Calculated properties

Crystal & Symmetry & System & measured & Method & Calculated band gap [eV] \\
\hline
STeW & R3m, rhombohedral & [0001], [1-100] shear strain component = +2.25% & - & LDA (VWN) & 0.48 \\
Ba2ZrSnO6 & P4/mmm & - & BaZr0.5Sn0.5O3 (alloy, Pm-3m): band gap = 4.2 eV (UV-vis diffuse reflectance at room temperature) & GW (G₀W₀@PBEsol) & 4.65 \\
Sb4Se3Te3 & P-1 & +2% biaxial strain in the (001) plane, other dimensions held & unstrained Sb2Se1.5Te1.5 (alloy): optical gap = 0.09 eV (optical properties) & HSEsol & 0.15 \\
BiS$_{3}$Sb & - & atomically thin sheet, at the lattice parameters of BiSbSe$_{3}$ & - & HSE06@PBE & 1.13 \\
Al$_{4}$Ni$_{3}$ & C2/m, monoclinic & uniaxially strained by -2% along [010] & - & PBE+rVV10L & 0.00 \\
rock-salt rubidium bromide & - & - & band gap = 7.4 eV (rocksalt) & MS2 & 4.94 \\
Nb2VCN2 & I4mm & - & - & DFT-PBEsol & 0.00 \\
CdLi & P-6m2, hexagonal & - & - & DFT-r2SCAN & 0.00 \\
GaInSc$_{2}$Se$_{6}$ & R3, rhombohedral & (0001) in-plane biaxial strain of +2% & - & DFT-HSE06 & 1.51 \\
Ca$_{2}$SiO$_{4}$ (dicalcium silicate) & P6$_{3}$mc, hexagonal & - & - & HSE06@PBE & 4.90 \\
CdZn2S3 & P3m1 & - & - & HSE06@PBE & 2.51 \\
trigonal selenium & - & - & band gap = 1.8 eV (hexagonal selenium, quoted experimental value) & PBE+D3(BJ) & 0.45 \\
MnTe$_{2}$Zr$_{6}$ & P-62m, hexagonal & - & - & DFT-HSE06 & 0.00 \\
c-boron nitride & - & (001) in-plane biaxial strain of +2% & unstrained BN (cubic, F-43m): band gap = 6.4 eV & PBE0 & 6.07 \\
NbS$_{5}$Se$_{3}$W$_{3}$ & Pm, monoclinic & (001) in-plane biaxial strain of +0.75% & - & GFN1-xTB (tight binding) & 0.00 \\
P-gold(I) bromide & - & (001) in-plane biaxial strain of +0.8% & - & PBE0@PBE & 3.20 \\
high quartz (silica) & - & - & SiO2 (quartz, P3121): band gap = 9.0 eV (approximate) & HSE06@PBE & 7.53 \\
IrNiRu$_{2}$ & Pmm2, orthorhombic & uniaxially strained by +0.5% along [100] & - & WC & 0.00 \\
C$_{4}$GeSi$_{5}$ & Imm2, orthorhombic & -3% axial strain along [010] at fixed cross-section & - & DFT-r2SCAN & 0.00 \\
Ag$_{2}$ZnSnS$_{4}$ (silver zinc tin sulfide) & I-42m, tetragonal & (100) in-plane biaxial strain of +1.6% & - & HSE06@PBE & 1.19 \\
In2GeSiO7 & Cm & - & - & HSE03 & 4.02 \\
Al$_{2}$GaN$_{3}$ & P-3m1, trigonal & (10-10) in-plane biaxial strain of +2.4% & Al2GaN3 (alloy, P63mc): band gap = 4.87 eV (film, optical transmittance and reflectance) & HSE06@PBE & 3.54 \\
NaI & Fm-3m & - & band gap = 5.9 eV (rock salt, mostly low-temperature values) & GW (G₀W₀@PBE) & 5.85 \\
orthorhombic perovskite barium titanate & - & uniaxially strained by +3% along [010] & unstrained BaTiO3 (P4mm): band gap = 3.4 eV (bulk) & GW (G₀W₀@PBE) & 4.00 \\